Computed values

When a (110) slab of zinc telluride (8.7 Å thick film) is calculated with HSE06@PBE, the computed direct gap Eg,dir is 2.527 eV. In experiments on bulk ZnTe (F-43m), the band gap is 2.26 eV.

We ran DFT-r2SCAN on the (010) surface of Al4PAsSb2 (space group Cm) (4.1 Å film) and found that its electron affinity is 3.61 eV.

When rhombohedral germanium selenide is calculated with rev-vdW-DF2, the a-axis lattice constant is 3.956 Å, the lattice constant c is 10.20 Å, the theoretical density is 5.462 g/cm^3, the average nearest-neighbor distance is 2.670 Å and the average layer-to-layer distance is 3.400 Å. In experiments on GeSe (R3m), c = 10.01 Å (powder XRD). In experiments on GeSe (orthorhombic, Pnma), the density is 5.6 g/cm³ (298 K).

We ran DFT-r2SCAN on PtNiGeSi (space group P4mm) and found that its density of states within about 0.2 eV of the Fermi energy is 0.242 states/eV per atom and its average band velocity magnitude at EF is 6.482 10⁵ m/s.

When a neutral S vacancy in NbWS₂Te₂ (space group P6̄m2) (pure-element reservoirs, 24-atom supercell) is calculated with PET-OMat-S (machine-learned potential) (remark: doubtful: it includes the strain energy of another functional's geometry), the formation energy E_f is 2.76 eV.

When a (001) slab of lithium niobate (space group C2/c) (19.6 Å thick film) is calculated with LAK (remark: doubtful: it includes the strain energy of another functional's geometry), the surface energy σ is 2.26 J/m2.

When Sn₂SiGeO₈ (space group Immm) is calculated with DFT (LDA), the direction-averaged hole mass mh (harmonic mean) is 1.423 m₀, the Voigt–Reuss–Hill shear modulus is 124.4 GPa, the isotropic Young's modulus in the Voigt–Reuss–Hill (VRH) scheme is 316.6 GPa, the largest normal-mode wavenumber at the simulation cell's Brillouin-zone center is 819.6 cm⁻¹ and the SnSiO₄–SnGeO₄ mixing energy (Cmmm endmembers as reference) is 2.617 meV per atom.

When TaNbV₂O₁₀ (space group Pm) is calculated with DFT-PBE, the TaVO₅–NbVO₅ mixing energy (P2/m endmembers as reference) is 0.265 meV per atom.

We ran HSE06@PBE on a (010) slab of In₂AlN₃ (space group Imm2) (20.3 Å thick film) and found that its computed bandgap is 1.55 eV.

When a (100) slab of yttrium orthoaluminate (space group Pnma) (8.0 Å thick film) is calculated with DFT-PBEsol, the surface energy σ is 1.60 J/m2.

When a neutral O interstitial in Ti₃WSi₈ (space group C2) (supercell of 36 atoms) is calculated with r2SCAN+D3(BJ), the density of states within about 0.4 eV of the Fermi energy is 0.346 states/eV per atom.

When AlGa₃As₄ (space group Pm3̄m) is calculated with DFT-PBE, the cell volume per atom is 19.5 A^3/atom.

We ran DFT-PBE on a (0001) slab of potassium antimonide (space group P6₃/mmc) (21.4 Å thick film) (remark: doubtful: it includes the strain energy of another functional's geometry) and found that its surface energy σ is 0.18 J/m2.

When rock-salt zirconium nitride is calculated with DFT (LDA), the density of states within about 0.2 eV of the Fermi energy is 0.329 states/eV per atom and the average band velocity magnitude at EF is 10.29 10⁵ m/s.

We ran MACE-MPA-0 (machine-learned potential) on Co4Pt2Ni (space group C2/m) (remark: without LO-TO splitting) and found that its highest phonon wavenumber at q = 0 (without LO–TO splitting) is 241 cm⁻¹.

We ran WC on a neutral Ga interstitial in GaAlN2 (space group P3m1) (36-atom cell, from the pure elements) (remark: doubtful: it includes the strain energy of another functional's geometry) and found that its formation energy E_f is 8.74 eV.

When the (110) surface of 3C-SiC (space group F-43m) (12.4 Å film, hydrogen-capped) is calculated with MACE-MPA-0 (machine-learned potential), the excess energy per unit surface area vs. the bulk and free H₂ molecules is -0.393 J/m2.

When a (112̄0) slab of NbWMo (space group P3m1) (6.7 Å thick film) is calculated with DFT-PBEsol, the surface energy σ is 3.18 J/m2.

We ran PET-OMat-S (machine-learned potential) on LiAg2 (space group P-3m1) and found that its cell volume per atom is 16.9 A^3/atom.

When Cu substituting for Mg (site 3 of 3) in Mg2ZnO3 (space group P-6m2) (1 in 16) is calculated with DFT-r2SCAN, the total magnetization of the cell is 1 μ_B and the maximum site-projected spin moment is 0.675 μ_B.

We ran HSE06@PBE on the (001) surface of rock-salt BaSe (space group Fm-3m) (16.4 Å film) and found that its VBM depth below vacuum is 4.84 eV. In experiments on BaSe (cubic, Fm-3m), the ionisation energy is 4.7 eV (298 K, photoelectric threshold).

We ran DFT-PBEsol on Mn on the Cu site in 3R-copper aluminum oxide (1 of 7 replaced) and found that its total magnetization of the cell is 4 μ_B and its maximum site-projected spin moment is 3.708 μ_B.

We ran rVV10 on a (010) slab of CrWB₂ (space group Amm2) (6.1 Å thick film) (remark: doubtful: it includes the strain energy of another functional's geometry) and found that its surface energy σ is 4.00 J/m2.

We ran DFT-PBEsol on a (100) slab of rutile magnesium fluoride (11.7 Å thick film) and found that its VBM depth below vacuum is 9.52 eV.